1. RhSn2 (No. 140): r2SCAN atomic volume 19.7 Å³ per atom; vs expt.: volume = 19.25 Å³/atom (diffraction)
2. BaSrRh6Zn4 (P6/mmm): PBEsol S-wave velocity of the polycrystalline material 2.435 km/s, Debye temperature ΘD from the average sound velocity 313.6 K
3. C14 HfMn2: r2SCAN (remark: doubtful) DOS within ~0.4 eV of EF 0.776 states/eV per atom
4. orthorhombic BeSiN2: TPSS calculated widest gap in the density of states around EF 5.139 eV, calculated HOMO-LUMO gap 5.139 eV
5. LiNbO3-type MgTiO3 (R3c), In substituting for Mg, 1 in 8: PBEsol total spin magnetic moment of the cell 1 μB, largest local magnetic moment (spin contribution) 0.122 μB
6. TaNb2, (001)-oriented film, thickness of about 10 Å, with substitution of the outermost Nb by Hf: r2SCAN (remark: doubtful) DOS within ~0.2 eV of EF 1.221 states/eV per atom
7. (11-20)-oriented HfAuZn4 surface (No. 191), film thickness 4.3 Å: PET-MAD-S 1.6 (machine-learned potential) specific surface energy 1.25 J m-2
8. ordered Mg0.25Cd0.75Te (No. 215), Sb_Te, sublattice concentration 1/16: PBEsol (remark: doubtful) total spin magnetic moment of the cell 0.153 μB, largest local magnetic moment (spin contribution) 0.026 μB
9. (100)-oriented FeCo3 surface (No. 139), film thickness 7.0 Å: HSE06 (remark: doubtful: it includes the strain energy of another functional's geometry) specific surface energy 1.89 J m-2
10. (101)-oriented scheelite CaWO4 surface, film thickness 14.2 Å: HSE06 calculated energy gap 5.92 eV
11. KFeMo2O8 (No. 164): r2SCAN net spin moment 0.42 μ_B/atom
12. (110)-oriented Ti3Ni2 surface (No. 123), film thickness 8.4 Å: r2SCAN mean nearest-neighbour (NN) spacing 2.462 Å, vertical distance between the film's topmost and bottommost nuclei 6.997 Å, closest atom–atom distance 2.371 Å
13. (10-10)-oriented CuAuO2 surface (No. 194), film thickness 12.9 Å: r²SCAN+D4 DOS within ~0.2 eV of EF 0.383 states/eV per atom, spin polarization P close to the Fermi level -0.29 %, largest local magnetic moment (spin contribution) 0.906 μB
14. Heusler TiCo2Al (Fm-3m): PBEsol+DMFT largest lasting magnetic moment of any d shell in the paramagnetic regime 0.359 μB, max. instantaneous d moment 1.583 μB
15. BaZn2AlSn (I4mm): r2SCAN lattice parameter a 4.634 Å, unit cell dimension c 11.23 Å, density 5.698 g/cc, mean nearest-neighbour (NN) spacing 2.845 Å, closest atom–atom distance 2.639 Å
16. (110)-oriented La3ScZn4 surface (No. 123), film thickness 4.9 Å: r2SCAN specific surface energy 0.91 J m-2